Calculated properties

## BaSrV2O6 (Fm-3m)
r2SCAN results
largest site-resolved magnetic moment: 0.85 μ_B
saturation magnetization: 0.20 T
magnitude of the spin polarisation P at the Fermi energy: 100 %
ferromagnetic stabilization energy relative to the lowest competing magnetic order: 9.4 meV per magnetic atom

## LaTi2PtAl5 (P4mm)
r2SCAN results
largest site-resolved magnetic moment: 0.19 μ_B
saturation magnetization: 0.02 T
magnitude of the spin polarisation P at the Fermi energy: 9 %
ferromagnetic stabilization energy relative to the lowest competing magnetic order: 0.0 meV per magnetic atom

## KFeO3 (Pm-3m)
r2SCAN results
largest site-resolved magnetic moment: 2.86 μ_B
saturation magnetization: 0.92 T
magnitude of the spin polarisation P at the Fermi energy: 50 %
ferromagnetic stabilization energy relative to the lowest competing magnetic order: 144.3 meV per magnetic atom

## cobaltic fluoride (Ibam)
r2SCANh results
largest site-resolved magnetic moment: 3.11 μ_B
saturation magnetization: 0.00 T
ferromagnetic stabilization energy relative to the lowest competing magnetic order: -189 meV per magnetic atom
experiment: CoF3 (R-3c): ordered moment = 4.4 μB (for Co, 4.2 K)

## KLi4Eu2P4 (Immm)
r2SCAN results
largest site-resolved magnetic moment: 6.63 μ_B
saturation magnetization: 0.70 T
magnitude of the spin polarisation P at the Fermi energy: 95 %
ferromagnetic stabilization energy relative to the lowest competing magnetic order: 2 meV per magnetic atom

## Cs2NiTcO6 (P-1)
r2SCAN+U results
remark: the magnetic order is undecided
largest site-resolved magnetic moment: 0.84 μ_B
saturation magnetization: 0.06 T
ferromagnetic stabilization energy relative to the lowest competing magnetic order: 0.0 meV per magnetic atom

## LiFe3O5 (P2_1)
r2SCAN results
largest site-resolved magnetic moment: 3.52 μ_B
saturation magnetization: 0.00 T
ferromagnetic stabilization energy relative to the lowest competing magnetic order: -433 meV per magnetic atom

## Sr2PtCrO6 (P2_1/c)
r2SCAN results
largest site-resolved magnetic moment: 1.72 μ_B
saturation magnetization: 0.20 T
ferromagnetic stabilization energy relative to the lowest competing magnetic order: 4 meV per magnetic atom

## Ni2Se2BrCl (Pmm2)
r2SCAN+rVV10 results
largest site-resolved magnetic moment: 0.52 μ_B
saturation magnetization: 0.00 T
magnitude of the spin polarisation P at the Fermi energy: 0.0 %
ferromagnetic stabilization energy relative to the lowest competing magnetic order: -17 meV per magnetic atom

## EuYbGa4 (P-6m2)
r2SCAN results
largest site-resolved magnetic moment: 6.79 μ_B
saturation magnetization: 0.00 T
magnitude of the spin polarisation P at the Fermi energy: 0.0 %
ferromagnetic stabilization energy relative to the lowest competing magnetic order: -6 meV per magnetic atom

## cubic Laves phase NpFe2
PBE results
largest site-resolved magnetic moment: 3.09 μ_B
saturation magnetization: 0.08 T
magnitude of the spin polarisation P at the Fermi energy: 69 %
experiment: ordered moment = 1.1 μB (cubic Laves phase (MgCu2 type), for Fe, neutron diffraction or Mössbauer), saturation moment per atom = 0.867 μB (cubic Laves phase (MgCu2 type), magnetization)

## RbNiWCl6 (P-6m2)
r2SCAN+U+rVV10 results
largest site-resolved magnetic moment: 1.82 μ_B
saturation magnetization: 0.00 T
ferromagnetic stabilization energy relative to the lowest competing magnetic order: -77 meV per magnetic atom

## EuIr3P (I4/mmm)
r2SCAN results
largest site-resolved magnetic moment: 6.54 μ_B
saturation magnetization: 0.88 T
magnitude of the spin polarisation P at the Fermi energy: 39 %
ferromagnetic stabilization energy relative to the lowest competing magnetic order: 3 meV per magnetic atom

## MoFeSi (Pnma)
r2SCAN results
largest site-resolved magnetic moment: 2.43 μ_B
saturation magnetization: 0.00 T
magnitude of the spin polarisation P at the Fermi energy: 0.0 %
ferromagnetic stabilization energy relative to the lowest competing magnetic order: -31.2 meV per magnetic atom

## RbNb2O4 (Cmc2_1)
r2SCAN results
remark: the magnetic order is undecided
largest site-resolved magnetic moment: 0.05 μ_B
saturation magnetization: 0.03 T
magnitude of the spin polarisation P at the Fermi energy: 62 %
ferromagnetic stabilization energy relative to the lowest competing magnetic order: 1 meV per magnetic atom

## Zn3NiS4 (R3m)
r2SCAN results
largest site-resolved magnetic moment: 1.14 μ_B
saturation magnetization: 0.00 T
magnitude of the spin polarisation P at the Fermi energy: 0.0 %
ferromagnetic stabilization energy relative to the lowest competing magnetic order: -22 meV per magnetic atom

## IrVO4 (P-42_1m)
r2SCAN results
largest site-resolved magnetic moment: 0.43 μ_B
saturation magnetization: 0.00 T
magnitude of the spin polarisation P at the Fermi energy: 97 %
ferromagnetic stabilization energy relative to the lowest competing magnetic order: -32 meV per magnetic atom

## Cs13Fe2O5 (P321)
PBEsol results
largest site-resolved magnetic moment: 3.10 μ_B
saturation magnetization: 0.00 T
magnitude of the spin polarisation P at the Fermi energy: 0.0 %
ferromagnetic stabilization energy relative to the lowest competing magnetic order: -397 meV per magnetic atom

## CaFe4Ni8 (I4/mmm)
r2SCAN results
largest site-resolved magnetic moment: 3.01 μ_B
saturation magnetization: 1.19 T
magnitude of the spin polarisation P at the Fermi energy: 58 %
ferromagnetic stabilization energy relative to the lowest competing magnetic order: 36 meV per magnetic atom

## FeB2O4 (I-42d)
r2SCAN+U results
remark: the magnetic order is undecided
largest site-resolved magnetic moment: 3.49 μ_B
saturation magnetization: 0.24 T
ferromagnetic stabilization energy relative to the lowest competing magnetic order: -2 meV per magnetic atom

## manganese metagermanate (Pmma)
r2SCAN+U results
largest site-resolved magnetic moment: 4.07 μ_B
saturation magnetization: 0.00 T
ferromagnetic stabilization energy relative to the lowest competing magnetic order: -132 meV per magnetic atom
experiment: MnGeO3 (orthopyroxene (enstatite type), Pbca): ordered moment = 4.37 μB (for Mn, 1.1 K, first Mn sublattice, neutron diffraction)

## strontium nickel molybdate (I4/m)
r2SCAN results
largest site-resolved magnetic moment: 1.64 μ_B
saturation magnetization: 0.00 T
ferromagnetic stabilization energy relative to the lowest competing magnetic order: -33 meV per magnetic atom
experiment: ordered moment = 1.88 μB (for Ni, at 20 K, by neutron diffraction, on a powder)

## YCo3ZnB (P6/mmm)
r2SCAN results
remark: the magnetic order is undecided
largest site-resolved magnetic moment: 0.97 μ_B
saturation magnetization: 0.33 T
magnitude of the spin polarisation P at the Fermi energy: 43 %
ferromagnetic stabilization energy relative to the lowest competing magnetic order: 4 meV per magnetic atom

## platinum manganese (I4_1/amd)
PBE results
largest site-resolved magnetic moment: 3.57 μ_B
saturation magnetization: 0.00 T
magnitude of the spin polarisation P at the Fermi energy: 0.0 %
ferromagnetic stabilization energy relative to the lowest competing magnetic order: -289 meV per magnetic atom
experiment: MnPt (tetragonal, P4/mmm): ordered moment = 4.3 μB (for Mn, 290 K)

## Cu4NiO5 (C2/m)
r2SCAN results
largest site-resolved magnetic moment: 1.55 μ_B
saturation magnetization: 0.00 T
ferromagnetic stabilization energy relative to the lowest competing magnetic order: -66 meV per magnetic atom

## Sr3CoO5 (P6_3)
r2SCAN+U results
remark: the magnetic order is undecided
largest site-resolved magnetic moment: 2.97 μ_B
saturation magnetization: 0.42 T
ferromagnetic stabilization energy relative to the lowest competing magnetic order: 1 meV per magnetic atom

## AgRuF7 (P2_1/m)
r2SCAN+rVV10 results
largest site-resolved magnetic moment: 1.55 μ_B
saturation magnetization: 0.00 T
ferromagnetic stabilization energy relative to the lowest competing magnetic order: -47 meV per magnetic atom

## TiMn2 (R-3m)
r2SCAN results
largest site-resolved magnetic moment: 2.59 μ_B
saturation magnetization: 0.51 T
magnitude of the spin polarisation P at the Fermi energy: 9 %

## Rb9Cr2P4H5 (C2/m)
r2SCAN+rVV10 results
largest site-resolved magnetic moment: 2.71 μ_B
saturation magnetization: 0.00 T
magnitude of the spin polarisation P at the Fermi energy: 0.0 %
ferromagnetic stabilization energy relative to the lowest competing magnetic order: -71 meV per magnetic atom

## lithium nickel dioxide (C2/c)
r2SCAN+U results
largest site-resolved magnetic moment: 1.01 μ_B
saturation magnetization: 0.00 T

## HfMnFe (Imma)
r2SCAN results
largest site-resolved magnetic moment: 2.55 μ_B
saturation magnetization: 0.89 T
magnitude of the spin polarisation P at the Fermi energy: 33 %
ferromagnetic stabilization energy relative to the lowest competing magnetic order: 32 meV per magnetic atom

## Mn7Ni2Sb8 (Cm)
r2SCAN results
largest site-resolved magnetic moment: 3.91 μ_B
saturation magnetization: 0.88 T
magnitude of the spin polarisation P at the Fermi energy: 18 %
ferromagnetic stabilization energy relative to the lowest competing magnetic order: 27 meV per magnetic atom